{"compound": "K₂AlInSb₂", "space_group": "Cm, no. 8", "system": "periodic 1/1 multilayer", "method": "SG4", "remark": "doubtful: the gap is so narrow that the bands may be inverted", "directionally averaged hole effective mass (harmonic mean) [m₀]": 0.442}
{"compound": "Y3HfO", "space_group": "Pm-3m", "method": "PBEsol", "lattice parameter a [Å]": 4.754, "density [g cm⁻³]": 7.127, "average nearest-neighbor distance [Å]": 2.574, "mean Hf–neighbor distance (12 nearest neighbors) [Å]": 3.362}
{"compound": "AlGaSe₃", "space_group": "Pmm2, no. 25", "system": "periodic 2/2 multilayer", "method": "B3PW91", "theoretical band gap [eV]": 2.3}
{"compound": "Ir₂SiGeP₂", "space_group": "Pm, no. 6", "system": "periodic 1/1 multilayer", "method": "r²SCAN", "bulk elastic modulus [GPa]": 194}
{"compound": "Hf₂Au₂InGa", "space_group": "R3m, no. 160", "system": "periodic 2/2 multilayer", "method": "HSE06", "theoretical band gap [eV]": 0.7}
{"compound": "CrB₄", "space_group": "Pnnm, no. 58", "method": "PBEsol", "average DOS within approximately ±0.4 eV of the Fermi level [states/eV per atom]": 0.117}
{"compound": "CrMoAs4", "space_group": "P-6m2", "system": "1 + 1 superlattice", "method": "RPA@r2SCAN", "formation energy from the elements [eV/atom]": -0.1}
{"compound": "SrAgAu₄", "space_group": "P-6m2, no. 187", "method": "PET-MAD-S 1.6 (machine-learned potential)", "G_VRH [GPa]": 26.77, "aggregate Young's modulus Y (VRH) [GPa]": 73.08, "C11 [GPa]": 117.8, "C12 [GPa]": 65.95, "C13 [GPa]": 75.41, "C33 [GPa]": 155.9}
{"compound": "CsCl-type RhAl", "method": "HSEsol", "theoretical band gap [eV]": 0.0}
{"compound": "Pd₃In", "space_group": "Pm-3m, no. 221", "method": "HSE06", "theoretical band gap [eV]": 0.0}
{"compound": "ordered Al₀.₅Ga₀.₅N", "space_group": "P3m1, no. 156", "system": "periodic 1/1 multilayer", "method": "PBEsol", "remark": "doubtful: two programs disagree under PBEsol", "directionally averaged hole effective mass (harmonic mean) [m₀]": 0.686}
{"compound": "AgCuAuInBi₂", "space_group": "Pmm2, no. 25", "system": "periodic 1/1 multilayer", "method": "PET-OMat-S (machine-learned potential)", "bulk elastic modulus [GPa]": 60}
{"compound": "CoCuPtAl₂", "space_group": "Pmm2, no. 25", "system": "periodic 1/1 multilayer", "method": "PBEsol", "volume [Å³ per atom]": 13}
{"compound": "AlB2-type NbB2", "space_group": "P6/mmm", "method": "PBEsol", "C33 [GPa]": 462.8, "C44 [GPa]": 234.3, "ν_H": 0.211, "isotropic aggregate V_P [km s⁻¹]": 9.213, "speed of sound (shear waves, polycrystal) [km s⁻¹]": 5.578, "θ_D^el [K]": 879.2, "measured": "Debye temperature 846 K (polycrystal, calorimetric, low-temperature specific heat)"}
{"compound": "rhombohedral MoB₂", "method": "SevenNet-l3i5 (machine-learned potential)", "formation energy from the elements [eV/atom]": -0.5, "measured": "MoB2 (phase not stated): formation enthalpy -23 kcal/mol (298 K)"}
{"compound": "SnAsSe₃", "system": "2D sheet, bilayer, one layer rotated by 180°, Se over deeper-lying Se", "method": "r²SCAN", "theoretical band gap [eV]": 0.0}
{"compound": "Ag₂AlInSe₄", "space_group": "Pm, no. 6", "system": "periodic 1/1 multilayer", "method": "WC", "average DOS within approximately ±0.4 eV of the Fermi level [states/eV per atom]": 0.075}
{"compound": "Y3Ru2Zn", "space_group": "P4/mmm", "method": "MS1", "remark": "doubtful: it includes the strain energy of another functional's geometry", "formation energy from the elements [eV/atom]": -0.3}
{"compound": "ordered Sc₀.₅In₀.₅N", "space_group": "Cmmm, no. 65", "system": "periodic 1/1 multilayer", "method": "LDA", "m_e* [m₀]": 0.33}
{"compound": "VMn₂", "space_group": "I4/mmm, no. 139", "method": "r²SCAN", "volume [Å³ per atom]": 11}
{"compound": "Ti₄ZnRh", "space_group": "P4/mmm, no. 123", "system": "periodic 1/1 multilayer", "method": "PBEsol", "volume [Å³ per atom]": 15}
{"compound": "U₂AsPS₂", "space_group": "P4/nmm, no. 129", "system": "periodic 2/2 multilayer", "method": "PET-OMat-S (machine-learned potential)", "formation energy from the elements [eV/atom]": -1.2}
{"compound": "FeNi₂", "space_group": "P-3m1, no. 164", "method": "PBEsol", "average DOS within approximately ±0.4 eV of the Fermi level [states/eV per atom]": 1.123, "spin polarization around the Fermi energy [%]": -39.14, "maximum local spin moment [μB]": 2.436}
{"compound": "Nb₂V₂PdIn", "space_group": "Cmm2, no. 35", "system": "periodic 2/2 multilayer", "method": "r²SCAN", "density [g cm⁻³]": 8.614, "average nearest-neighbor distance [Å]": 2.655, "lattice parameter a [Å]": 3.368, "unit cell dimension b [Å]": 13.72, "c-axis lattice parameter [Å]": 8.491, "mean Nb–neighbor distance (14 nearest neighbors) [Å]": 2.980}